Simulation summary

Na3LaTa4O12F2 (R-3m); HSE06; calculated minimum direct energy gap 5.36 eV
Ir2RaO6 (P-31m); r²SCAN; calculated minimum direct energy gap 0.19 eV
CuCd2AlS4 (Cm); HSE06; calculated minimum direct energy gap 1.70 eV; bandgap calculated with spin–orbit coupling (SOC) 1.66 eV; ρ 4.01 g/cm³; E_hull (compound itself excluded from the hull) 66 meV/atom
Mg3Nb6O11 (P-3m1); HSE06; calculated minimum direct energy gap 1.69 eV
Nb3InO9 (C2/c); HSE06; calculated minimum direct energy gap 5.34 eV
Al2SiO5 (Cmcm); HSE06; calculated minimum direct energy gap 7.66 eV [experimental value: Al2SiO5 (Pnma): band gap = 9.1 eV (single crystal, XPS valence edge plus core-level electron energy loss onset)]
SnZnCu2Te3Se (P1); HSE06; calculated minimum direct energy gap 0.73 eV; bandgap calculated with spin–orbit coupling (SOC) 0.44 eV
MgAg2SiSe4 (I-42m); HSE06; calculated minimum direct energy gap 1.86 eV
Tl2Li2GeTe4 (Fmm2); r2SCAN+rVV10; calculated minimum direct energy gap 0.79 eV
gamma-TeO2 (P212121); HSE06; calculated minimum direct energy gap 4.58 eV; ρ 5.37 g/cm³; E_hull (compound itself excluded from the hull) 11 meV/atom [experimental value: TeO2 (alpha-TeO2 (paratellurite), P41212): smallest direct gap = 3.79 eV (powder, diffuse reflectance spectroscopy); TeO2 (tetragonal, P41212): density = 5.99 g/cm³ (298 K, X-ray density)]
Mg4TeSe3 (Pmn21); HSE06; calculated minimum direct energy gap 3.44 eV
Au2ZnF8 (P21/c); HSE06; calculated minimum direct energy gap 4.00 eV